Relaxed structures from a DFT study of Mn on Bi's site in SrBi2Ta2O9 (Cmc21)

They can include metastable forms and reference structures, such as a clean host or a free molecule. Learned potentials proposed many of the starting structures, and made any amorphous part.

A periodic cell (Bi15MnO72Sr8Ta16, charge +4), relaxed in DD-RSH-CAM with forces of up to 0.11 eV/Å left:
112
Lattice="0 0 -11.1166 0 11.1055 -5.5583 12.5713 -2.7764 0" pbc="T T T"
O 10.526 8.35 -15.509
O 1.724 8.33 -15.425
O 6.262 8.583 -15.225
O 8.706 4.609 -14.119
O 0.042 6.687 -14.053
O 3.94 7.288 -14.118
Ta 10.511 4.175 -13.983
Ta 2.063 6.947 -13.986
Sr 0.036 9.748 -14.011
Bi 5.117 4.418 -13.863
Bi 7.654 6.762 -13.427
Bi 4.995 9.42 -13.321
O 10.523 2.718 -12.693
O 2.165 5.484 -12.68
O 10.398 8.276 -12.707
O 1.767 2.745 -12.631
O 10.911 5.521 -12.649
O 1.703 8.291 -12.636
O 6.424 5.326 -12.466
O 5.957 2.572 -12.364
O 6.278 8.117 -12.294
O 8.664 6.446 -11.367
O 3.926 9.371 -11.366
O 8.686 0.906 -11.334
O 0.068 4.404 -11.284
O 12.531 7.164 -11.301
Sr 0.027 1.336 -11.171
Ta 10.458 1.346 -11.214
Ta 1.916 4.173 -11.211
Sr 12.559 4.184 -11.22
Ta 10.589 6.954 -11.23
Ta 2.085 9.709 -11.222
Mn 5.093 2.471 -11.052
O 4.034 3.676 -11.148
O 4.434 1.123 -10.96
Bi 7.791 -1.686 -10.859
Bi 7.805 4.587 -10.706
Bi 5.008 7.088 -10.546
O 2.053 0.003 -9.867
O 10.945 0.037 -9.882
O 1.742 2.781 -9.851
O 10.507 2.803 -9.941
O 2.127 5.564 -9.919
O 10.878 5.584 -9.887
O 1.693 8.34 -9.883
O 10.463 8.371 -9.922
O 6.054 2.724 -9.836
O 6.399 5.694 -9.629
O 6.22 8.479 -9.531
O 8.651 -1.047 -8.782
O 8.694 4.566 -8.649
O 0 6.711 -8.561
O 3.923 7.302 -8.556
O 12.512 -1.616 -8.489
Ta 10.504 -1.376 -8.46
Ta 10.556 4.16 -8.452
Ta 2.13 1.41 -8.408
Sr 12.555 1.379 -8.413
Ta 2.077 6.963 -8.431
Sr 0.04 9.716 -8.427
O 3.884 1.802 -8.179
Bi 7.559 6.637 -7.86
Bi 5.053 9.547 -7.793
Bi 7.653 1.155 -7.678
Bi 4.941 3.834 -7.686
O 10.506 2.739 -7.158
O 1.994 -0.055 -7.113
O 10.803 -0.027 -7.098
O 1.614 2.762 -7.07
O 2.04 5.511 -7.141
O 10.88 5.514 -7.093
O 1.691 8.29 -7.093
O 10.528 8.287 -7.141
O 6.397 -0.261 -6.791
O 6.268 8.11 -6.77
O 6.363 2.611 -6.748
O 6.364 5.335 -6.741
O 8.646 1.088 -5.848
O 3.905 3.811 -5.819
O 3.905 9.238 -5.801
Sr 0.013 1.381 -5.695
O 12.549 1.62 -5.736
Ta 2.031 4.146 -5.668
O 8.664 6.621 -5.746
Ta 10.54 6.892 -5.653
O 0.029 9.911 -5.741
Ta 10.541 1.387 -5.647
Sr 0.033 6.938 -5.649
Ta 2.066 9.724 -5.638
Bi 4.923 7.277 -5.157
Bi 7.508 -1.325 -5.092
Bi 7.593 4.363 -5.144
Bi 5.057 1.503 -4.97
O 10.5 2.809 -4.356
O 2.017 0.003 -4.344
O 10.866 0.03 -4.323
O 1.695 2.794 -4.309
O 2.076 5.556 -4.344
O 10.924 5.556 -4.316
O 6.388 0.116 -3.974
O 6.19 3.056 -4.004
O 6.301 5.704 -3.987
O 3.918 1.649 -3.101
O 12.564 -1.602 -2.969
Ta 10.595 -1.401 -2.868
O 8.705 -0.941 -2.921
Ta 2.103 1.389 -2.88
Sr 0.007 4.174 -2.906
Bi 7.727 0.874 -2.277
O 2.063 -0.049 -1.571
O 10.941 -0.018 -1.524
O 6.538 -0.394 -1.125

A periodic cell (Bi15MnO72Sr8Ta16, charge +2, net moment 2 μB), relaxed in DD-RSH-CAM:
112
Lattice="0 0 -11.1166 0 11.1055 -5.5583 12.5713 -2.7764 0" pbc="T T T"
O 10.449 8.391 -15.496
O 1.649 8.38 -15.433
O 6.263 8.388 -15.057
O 8.648 4.584 -14.151
O 12.535 3.958 -14.135
O 3.858 7.3 -14.129
Ta 10.48 4.207 -14.011
Ta 2.006 6.965 -14.015
Sr 12.562 6.993 -14.017
Bi 7.498 6.668 -13.463
Bi 4.949 9.449 -13.362
Bi 5.074 3.843 -13.317
O 10.492 2.77 -12.716
O 1.919 5.546 -12.686
O 10.873 5.537 -12.652
O 1.65 8.326 -12.659
O 10.46 8.277 -12.692
O 1.678 2.793 -12.646
O 6.437 2.502 -12.486
O 6.386 5.304 -12.292
O 6.15 8.082 -12.294
O 3.908 3.974 -11.405
O 3.859 9.407 -11.389
O 8.503 1.298 -11.276
O 12.444 1.582 -11.257
O 8.654 6.431 -11.252
O 12.519 7.174 -11.308
Sr 12.533 -1.34 -11.213
Ta 10.494 1.436 -11.213
Ta 2.115 4.177 -11.229
Sr 0.001 6.922 -11.229
Ta 10.548 6.927 -11.213
Ta 2.021 9.736 -11.237
Mn 6.741 1.383 -11.078
Bi 7.634 4.585 -10.571
Bi 4.954 7.103 -10.569
Bi 7.661 -1.5 -10.512
O 2.038 0.05 -9.887
O 10.712 0.057 -9.875
O 1.707 2.83 -9.866
O 6.655 2.756 -9.863
O 10.47 2.87 -9.929
O 2.029 5.62 -9.918
O 10.915 5.597 -9.866
O 1.641 8.377 -9.885
O 10.485 8.373 -9.935
O 6.56 0.162 -9.758
O 6.284 5.732 -9.535
O 6.158 8.49 -9.548
O 12.484 -1.569 -8.565
O 8.672 4.653 -8.612
O 8.606 -1.155 -8.542
Sr 12.537 1.409 -8.464
O 12.533 3.949 -8.518
O 3.86 7.459 -8.506
Ta 10.505 -1.382 -8.421
Ta 2.094 1.444 -8.448
Ta 10.521 4.204 -8.432
Ta 2.02 7.003 -8.434
Sr 12.562 7.01 -8.425
O 3.856 1.831 -8.248
Bi 7.608 1.094 -7.789
Bi 4.911 3.8 -7.825
Bi 4.973 9.49 -7.75
Bi 7.496 6.732 -7.739
O 10.452 2.756 -7.158
O 2.027 5.554 -7.154
O 10.454 8.311 -7.165
O 1.945 -0.007 -7.131
O 10.82 -0.009 -7.095
O 1.56 2.78 -7.099
O 10.865 5.55 -7.082
O 1.608 8.335 -7.093
O 6.31 -0.237 -6.813
O 6.256 2.555 -6.821
O 6.267 5.391 -6.684
O 6.214 8.203 -6.682
O 3.855 3.793 -5.938
O 8.64 1.018 -5.765
O 12.54 1.655 -5.753
O 8.635 6.619 -5.769
O 3.843 9.314 -5.826
Sr 12.551 -1.38 -5.663
Ta 10.478 1.4 -5.657
Ta 1.993 4.166 -5.692
Sr 12.547 4.18 -5.656
Ta 10.492 6.953 -5.66
O 12.536 7.227 -5.741
Ta 2.028 9.754 -5.652
Bi 7.477 -1.392 -5.152
Bi 5.013 1.514 -5.14
Bi 7.505 4.33 -5.099
Bi 4.98 7.051 -5.031
O 10.447 2.832 -4.371
O 2.053 5.591 -4.371
O 1.971 0.048 -4.349
O 10.872 0.063 -4.314
O 1.667 2.824 -4.324
O 10.867 5.612 -4.319
O 6.344 0.113 -4.1
O 6.274 2.83 -4.077
O 6.291 5.662 -3.937
O 8.624 -1.017 -3.151
O 3.878 1.73 -3.063
O 12.505 -1.537 -2.928
Ta 10.481 -1.367 -2.896
Ta 2.061 1.428 -2.884
Sr 12.534 1.415 -2.872
Bi 7.676 1.098 -2.76
O 2.021 -0.006 -1.583
O 10.687 0.012 -1.528
O 6.572 0.003 -1.224

A periodic cell (Bi15MnO72Sr8Ta16, charge +1, net moment 3 μB), relaxed in DD-RSH-CAM with forces of up to 0.11 eV/Å left:
112
Lattice="0 0 -11.1166 0 11.1055 -5.5583 12.5713 -2.7764 0" pbc="T T T"
O 10.459 8.397 -15.503
O 1.643 8.395 -15.436
O 6.26 8.362 -15.079
O 12.524 3.975 -14.128
O 8.636 4.588 -14.142
O 3.854 7.284 -14.127
Ta 10.467 4.227 -14.013
Ta 2.006 6.984 -14.025
Sr 12.546 7.011 -14.011
Bi 7.506 6.71 -13.413
Bi 4.93 9.48 -13.363
Bi 5.092 3.916 -13.282
O 10.476 2.797 -12.704
O 1.901 5.562 -12.694
O 10.845 5.566 -12.655
O 1.652 8.339 -12.668
O 10.568 8.332 -12.7
O 1.684 2.816 -12.649
O 6.466 2.617 -12.38
O 6.305 5.404 -12.273
O 6.151 8.124 -12.295
O 3.902 4.038 -11.394
O 8.639 6.717 -11.374
O 3.848 9.468 -11.429
O 12.431 1.607 -11.256
O 12.537 7.167 -11.294
Sr 12.526 -1.325 -11.231
O 8.482 1.335 -11.205
Ta 10.469 1.457 -11.216
Ta 2.097 4.207 -11.237
Sr 12.546 4.19 -11.231
Ta 10.483 6.965 -11.227
Ta 1.998 9.758 -11.243
Mn 6.704 1.393 -11.017
Bi 7.657 4.393 -10.575
Bi 5.042 7.014 -10.621
Bi 7.649 -1.528 -10.517
O 2.046 0.066 -9.902
O 10.709 0.073 -9.885
O 1.712 2.857 -9.878
O 10.458 2.887 -9.915
O 2.018 5.643 -9.925
O 10.829 5.619 -9.878
O 1.666 8.395 -9.885
O 10.517 8.407 -9.926
O 6.542 0.112 -9.748
O 6.585 2.699 -9.742
O 6.324 5.661 -9.55
O 6.195 8.432 -9.57
O 12.5 -1.535 -8.619
O 8.614 -1.217 -8.566
Sr 12.532 1.443 -8.467
Ta 2.065 1.455 -8.462
O 12.531 3.99 -8.549
O 8.646 4.602 -8.512
Sr 12.543 7.027 -8.453
O 3.866 7.454 -8.485
Ta 10.512 -1.353 -8.436
Ta 10.503 4.223 -8.426
Ta 2.016 7.021 -8.442
O 3.841 1.825 -8.257
Bi 4.916 3.744 -7.885
Bi 7.555 1.136 -7.821
Bi 7.504 6.668 -7.792
Bi 4.941 9.41 -7.787
O 1.997 5.567 -7.163
O 10.444 8.335 -7.159
O 1.914 0.016 -7.149
O 10.817 0.018 -7.111
O 1.546 2.796 -7.11
O 10.497 2.784 -7.143
O 10.882 5.579 -7.094
O 1.595 8.349 -7.103
O 6.293 -0.226 -6.829
O 6.247 2.551 -6.81
O 6.266 5.392 -6.685
O 6.209 8.179 -6.698
O 3.84 3.796 -5.965
O 3.826 9.322 -5.862
O 8.636 1.061 -5.773
O 8.641 6.599 -5.772
Sr 12.536 -1.373 -5.665
Ta 10.463 1.417 -5.658
O 12.536 1.661 -5.742
Ta 1.994 4.178 -5.702
Sr 12.542 4.186 -5.66
Ta 10.485 6.966 -5.666
O 12.537 7.241 -5.744
Ta 2.018 9.766 -5.665
Bi 7.47 -1.399 -5.158
Bi 4.992 1.507 -5.101
Bi 7.489 4.324 -5.098
Bi 5 7.005 -5.054
O 1.958 0.075 -4.356
O 10.447 2.844 -4.361
O 2.041 5.606 -4.382
O 10.863 0.076 -4.318
O 1.666 2.838 -4.325
O 10.865 5.619 -4.323
O 6.327 0.095 -4.101
O 6.283 2.791 -4.042
O 6.258 5.616 -3.947
O 8.613 -1.001 -3.151
O 3.874 1.711 -3.071
O 12.498 -1.506 -2.911
Ta 10.468 -1.346 -2.899
Ta 2.053 1.445 -2.889
Sr 12.528 1.436 -2.886
Bi 7.626 1.116 -2.742
O 1.998 0.011 -1.59
O 10.668 0.042 -1.529
O 6.524 0.075 -1.224

A periodic cell (Bi15MnO72Sr8Ta16, charge -1, net moment 5 μB), relaxed in DD-RSH-CAM:
112
Lattice="0 0 -11.1166 0 11.1055 -5.5583 12.5713 -2.7764 0" pbc="T T T"
O 1.653 8.323 -15.464
O 10.536 8.339 -15.496
O 6.191 8.533 -15.131
O 8.682 4.521 -14.164
O 3.881 7.305 -14.175
O 0.002 6.689 -14.07
Ta 10.512 4.168 -14.028
Ta 2.061 6.936 -14.025
Sr 0.01 9.741 -14.03
Bi 7.502 6.736 -13.408
Bi 5.034 9.574 -13.449
Bi 4.977 3.907 -13.315
O 10.494 2.736 -12.718
O 2.092 5.5 -12.708
O 10.891 5.521 -12.678
O 1.684 8.294 -12.679
O 10.505 8.286 -12.719
O 6.204 8.16 -12.376
O 6.138 2.533 -12.264
O 6.327 5.364 -12.331
O 8.669 1.019 -11.35
O 3.895 9.33 -11.362
O 0.016 9.953 -11.358
O 12.559 1.624 -11.341
O 3.873 3.691 -11.312
O 8.687 6.582 -11.35
Sr 0.007 6.918 -11.259
Ta 10.513 6.926 -11.253
Ta 2.069 9.707 -11.261
Sr 12.555 -1.424 -11.249
Ta 10.507 1.371 -11.249
Ta 2.056 4.126 -11.24
Bi 5.034 7.186 -10.653
Bi 7.502 -1.125 -10.622
Bi 7.584 4.391 -10.573
Mn 5.178 1.792 -10.49
O 1.991 -0.011 -9.937
O 10.896 0.012 -9.903
O 1.612 2.782 -9.903
O 10.499 2.797 -9.935
O 2.054 5.555 -9.934
O 10.931 5.563 -9.912
O 1.672 8.337 -9.908
O 10.548 8.342 -9.935
O 6.312 0.217 -9.552
O 6.36 5.784 -9.563
O 6.212 8.551 -9.573
O 6.404 3.06 -9.369
O 3.891 1.733 -8.775
O 8.684 -1.031 -8.599
O 8.723 4.612 -8.606
O 0.001 6.683 -8.557
O 3.888 7.3 -8.604
O 12.565 -1.621 -8.512
Ta 10.505 -1.385 -8.47
Ta 2.103 1.396 -8.508
Sr 0.004 4.154 -8.454
Ta 10.537 4.173 -8.468
Ta 2.067 6.943 -8.476
Sr 0.005 9.731 -8.481
Bi 7.464 1.235 -7.932
Bi 5.093 4.006 -7.894
Bi 7.553 6.779 -7.857
Bi 5.023 9.533 -7.859
O 2.108 -0.037 -7.17
O 10.504 2.742 -7.157
O 2.063 5.519 -7.154
O 10.501 8.285 -7.163
O 10.877 -0.03 -7.115
O 1.737 2.739 -7.131
O 10.922 5.514 -7.117
O 1.663 8.289 -7.129
O 6.316 -0.155 -6.8
O 6.183 2.587 -6.755
O 6.379 5.364 -6.816
O 6.198 8.132 -6.8
O 8.679 1.009 -5.754
O 0.004 4.365 -5.794
O 8.694 6.539 -5.821
O 12.565 7.157 -5.798
O 3.873 9.307 -5.805
Sr 0.011 1.376 -5.719
Ta 10.495 1.363 -5.692
O 3.901 3.805 -5.749
Ta 2.079 4.139 -5.693
Sr 0.006 6.892 -5.691
Ta 10.519 6.917 -5.694
Ta 2.05 9.685 -5.694
Bi 7.54 -1.12 -5.08
Bi 5.004 1.626 -5.069
Bi 5.004 7.152 -5.08
Bi 7.527 4.361 -5.048
O 2.055 0.016 -4.374
O 10.547 2.796 -4.376
O 2.026 5.563 -4.37
O 10.911 0.005 -4.342
O 1.669 2.777 -4.347
O 10.912 5.558 -4.341
O 6.327 0.214 -4.003
O 6.207 2.968 -3.965
O 6.356 5.768 -4.026
O 8.684 -1.04 -3.07
O 0.003 1.145 -2.973
O 3.876 1.773 -3.015
Ta 10.503 -1.381 -2.917
Ta 2.049 1.389 -2.906
Sr 12.566 1.39 -2.921
Bi 7.469 1.235 -2.237
O 2.063 -0.047 -1.601
O 10.884 -0.034 -1.559
O 1.659 2.746 -1.561
O 6.336 -0.218 -1.249

A periodic cell (Bi15MnO72Sr8Ta16, charge +2, net moment 2 μB), relaxed in HSE06 with forces of up to 0.23 eV/Å left:
112
Lattice="0 0 -11.1166 0 11.1055 -5.5583 12.5713 -2.7764 0" pbc="T T T"
O 10.411 8.412 -15.514
O 1.658 8.382 -15.415
O 6.285 8.37 -15.072
O 12.536 3.938 -14.122
O 8.623 4.587 -14.134
O 3.883 7.315 -14.095
Ta 10.462 4.202 -14.006
Ta 2.027 6.961 -14.007
Sr 12.561 6.986 -14.008
Bi 7.504 6.687 -13.504
Bi 5.072 3.851 -13.366
Bi 4.933 9.464 -13.419
O 10.456 2.74 -12.731
O 1.952 5.522 -12.692
O 10.426 8.25 -12.712
O 1.697 2.776 -12.624
O 10.869 5.517 -12.632
O 1.652 8.312 -12.639
O 6.508 2.592 -12.455
O 6.333 5.367 -12.28
O 6.18 8.136 -12.297
O 3.947 3.958 -11.387
O 3.882 9.399 -11.387
O 12.519 7.189 -11.301
Sr 12.535 -1.341 -11.2
O 8.484 1.281 -11.218
Ta 10.477 1.429 -11.208
O 12.442 1.587 -11.248
Ta 2.146 4.17 -11.221
O 8.635 6.446 -11.239
Sr 0 6.918 -11.219
Ta 10.533 6.928 -11.21
Ta 2.034 9.732 -11.231
Mn 6.709 1.4 -11.068
Bi 7.651 -1.484 -10.572
Bi 7.6 4.569 -10.603
Bi 4.956 7.1 -10.625
O 10.465 8.393 -9.952
O 2.069 0.059 -9.895
O 10.445 2.892 -9.946
O 2.067 5.633 -9.928
O 1.648 8.383 -9.869
O 10.71 0.066 -9.848
O 6.499 0.157 -9.757
O 6.631 2.749 -9.83
O 1.724 2.835 -9.846
O 10.913 5.605 -9.844
O 6.246 5.7 -9.519
O 6.197 8.453 -9.545
O 12.484 -1.586 -8.555
O 8.642 4.636 -8.613
O 8.579 -1.14 -8.528
Sr 12.539 1.395 -8.45
O 12.54 3.929 -8.507
O 3.882 7.466 -8.495
Ta 10.486 -1.383 -8.417
Ta 2.121 1.437 -8.44
Ta 10.508 4.198 -8.434
Ta 2.037 6.997 -8.427
Sr 12.56 7.006 -8.411
O 3.897 1.806 -8.237
Bi 4.916 3.828 -7.864
Bi 7.607 1.11 -7.84
Bi 7.496 6.752 -7.805
Bi 4.966 9.499 -7.808
O 10.425 2.731 -7.174
O 2.071 5.529 -7.165
O 10.417 8.279 -7.181
O 1.976 -0.028 -7.141
O 10.815 -0.027 -7.068
O 1.579 2.765 -7.081
O 10.851 5.53 -7.064
O 1.613 8.32 -7.074
O 6.273 -0.185 -6.814
O 6.294 2.61 -6.823
O 6.233 5.433 -6.694
O 6.242 8.233 -6.693
O 3.886 3.785 -5.916
O 8.605 6.612 -5.757
O 3.869 9.302 -5.815
O 8.614 1.018 -5.738
Ta 10.459 1.397 -5.653
O 12.547 1.665 -5.744
Ta 2.016 4.165 -5.683
Ta 10.472 6.951 -5.658
O 12.533 7.234 -5.731
Sr 12.554 -1.377 -5.647
Sr 12.546 4.181 -5.641
Ta 2.049 9.747 -5.646
Bi 7.482 -1.388 -5.2
Bi 5.013 1.508 -5.196
Bi 7.509 4.326 -5.147
Bi 4.976 7.044 -5.095
O 2.005 0.061 -4.356
O 10.424 2.853 -4.385
O 2.098 5.606 -4.378
O 10.869 0.074 -4.292
O 1.681 2.831 -4.302
O 10.857 5.62 -4.299
O 6.304 0.082 -4.097
O 6.305 2.797 -4.071
O 6.263 5.633 -3.944
O 8.606 -1.027 -3.136
O 3.911 1.733 -3.044
O 12.509 -1.553 -2.914
Ta 10.463 -1.37 -2.893
Ta 2.085 1.425 -2.876
Sr 12.538 1.405 -2.856
Bi 7.659 1.117 -2.782
O 2.056 -0.032 -1.594
O 10.68 -0.013 -1.5
O 6.526 0.031 -1.232
